DFT results

With LDA, we obtain for Ga$_{2}$PdY (Cmcm) a density of states within about 0.4 eV of the Fermi level of 0.431 states/eV per atom.

With HSE06, we obtain for the (010) face of Cs$_{2}$SiH$_{2}$F$_{4}$ (C2/m) (11.8 Å film) (remark: doubtful: it includes the strain energy of another functional's geometry) a surface energy of 0.3 J/m².

With r2SCAN+D4, we obtain for ordered Cd$_{0.2}$Hg$_{0.4}$Zn$_{0.4}$Se (I-4m2) a formation energy of -0.6 eV per atom.

Calculations on Zn$_{3}$Y$_{6}$SiGe$_{2}$ (C2/m) with GGA-PBEsol yield a formation energy of -0.6 eV per atom.

Calculations on TaNb3AsP3 (Cm) with HSE06 yield a density of states within about 0.4 eV of the Fermi level of 0.145 states/eV per atom.

Calculations on the (100) face of PtFe$_{3}$ (I4/mmm) (9.1 Å film) with HISS (remark: doubtful: the run may have ended in a false, metastable or unconverged electronic or spin state) yield a net magnetic moment of 2.5 μB per atom.

With evGW0@r2SCAN, we obtain for Rb$_{2}$Te$_{5}$ (C2/m) a computed band gap of 1.3 eV.

Calculations on a Pd substitutional on Cu ($\mathrm{Pd_{Cu}}$) in stannite HgCu$_{2}$SiTe$_{4}$ (I-42m) (1 in 8) with r2SCAN+D3(BJ) yield a substitution energy of 0.3 eV.

With MACE-MPA-0 (machine-learned potential), we obtain for InV$_{5}$C$_{2}$ (Immm) a bulk modulus of 217 GPa.

Calculations on Au$_{3}$NiAs$_{8}$ (R-3) with BEEF-vdW (remark: doubtful: it includes the strain energy of another functional's geometry) yield a formation energy of 0.0 eV per atom.

With GGA-PBEsol, we obtain for the (100) face of Au$_{3}$Lu (Pmmn) (9.8 Å film) (remark: doubtful) a density of states within about 0.2 eV of the Fermi level of 0.390 states/eV per atom.

Calculations on a Te substitutional on Mg ($\mathrm{Te_{Mg}}$) in MgC$_{2}$ (P4$_{2}$/mnm) (1 in 8) with TASK yield a computed widest gap near the Fermi level of 1.095 eV and a computed gap between filled and empty levels of 1.095 eV.

With HSE06, we obtain for a Si substitutional on N ($\mathrm{Si_{N}}$) in InBN$_{2}$ (I-42d) (1 in 16) a computed gap between filled and empty levels of 0.000 eV.

With GGA-PBEsol, we obtain for Cu$_{3}$TiHf (P4/nmm) an elastic constant C33 of 222.7 GPa, an elastic constant C44 of 76.64 GPa and a Poisson's ratio (Hill average) of 0.334.

Calculations on V$_{2}$MgO$_{4}$ (R3m) with HSE06 yield a density of states within about 0.4 eV of the Fermi level of 0.000 states/eV per atom and a largest spin moment on one atom of 1.640 μB. Measurements on V2MgO4 (tetragonally distorted spinel, I-4m2) find an ordered moment of 0.47 μB (for V, neutron diffraction).

With r²SCAN, we obtain for a neutral O interstitial in SrN6 (Fddd) (56-atom cell) a computed widest gap near the Fermi level of 2.595 eV and a computed gap between filled and empty levels of 2.595 eV.

Calculations on a Pd substitutional on Co ($\mathrm{Pd_{Co}}$) in Al$_{5}$CoTa (P4/mmm) (1 in 4) with LDA (remark: doubtful: it includes the strain energy of another functional's geometry) yield a substitution energy of 0.1 eV.

With GGA-PBEsol, we obtain for Mg2Ga (P-62m) a volume of 20 Å³ per atom. As measured, Mg2Ga (P-62c) has a volume of 20.15 Å³/atom (diffraction).

Calculations on an As substitutional on Se ($\mathrm{As_{Se}}$) in ordered InTe$_{0.5}$Se$_{0.5}$ (Cm) (1 in 9) with PBEsol+D3(BJ) (remark: doubtful) yield a net spin moment of the cell of 0.016 μB and a largest spin moment on one atom of 0.001 μB.

Calculations on a neutral Zn-on-Al antisite (4-fold site) in La2Pd4ZnAl3 (C222) (30-atom cell, from the pure elements) with r2SCAN+SOC (remark: doubtful: it includes the strain energy of another functional's geometry) yield a formation energy of 0.5 eV.

With WC, we obtain for Zn$_{2}$Ba (Imma) a density of states within about 0.4 eV of the Fermi level of 0.682 states/eV per atom.

Calculations on O substituting for N (site 3 of 4) in Hf5Zr2C3N4 (Cm) (1 in 12) with GGA-PBEsol yield a substitution energy of -1.5 eV.

With GGA-PBEsol, we obtain for a Ga substitutional on Al ($\mathrm{Ga_{Al}}$) in Al$_{2}$ZnSc$_{2}$ (P4/mbm) (1 in 16) a substitution energy of -0.4 eV.

With HSE06+D3(BJ), we obtain for a P substitutional on S ($\mathrm{P_{S}}$) (site 1 of 3) in W$_{3}$NbS$_{3}$Se$_{5}$ (P3m1) (1 in 9) a density of states within about 0.4 eV of the Fermi level of 0.261 states/eV per atom.

Calculations on the (10-10) face of ZnCuHf (P-62m) (17.5 Å film) with HSE12 yield a density of states within about 0.2 eV of the Fermi level of 0.429 states/eV per atom.

With r2SCAN+rVV10, we obtain for a neutral Mo vacancy (site 2 of 2) in TiMo2Se2Te4 (P3m1) (36-atom cell, from the pure elements) a formation energy of 3.3 eV.

Calculations on the (0001) face of Zr$_{3}$NO (R-3) (10.4 Å film) with SOGGA yield a density of states within about 0.2 eV of the Fermi level of 0.660 states/eV per atom.

With GGA-PBEsol, we obtain for the (010) face of ordered K$_{0.6}$Na$_{0.4}$I (Immm) (3.4 Å film) an ionization potential of 5.7 eV.

With r2SCAN+D3(BJ)-ATM, we obtain for a neutral Al vacancy (site 1 of 2) in InAl4N5 (Imm2) (50-atom cell) a net spin moment of the cell of 3 μB and a largest spin moment on one atom of 0.543 μB.

With r²SCAN, we obtain for a neutral vacant Sb site ($\mathrm{Va_{Sb}}$) (5-fold site) in SnPd$_{4}$Sr$_{2}$Sb$_{3}$ (P-4m2) (30-atom cell, from the pure elements) a formation energy of 2.8 eV.

Calculations on the (100) face of CdK$_{2}$GeO$_{4}$ (I-4) (8.8 Å film) with vdW-DF2 yield a computed smallest direct gap of 1.926 eV.

Calculations on CdHg4Se5 (I-4) with Stillinger-Weber (force field) yield a volume of 28 Å³ per atom.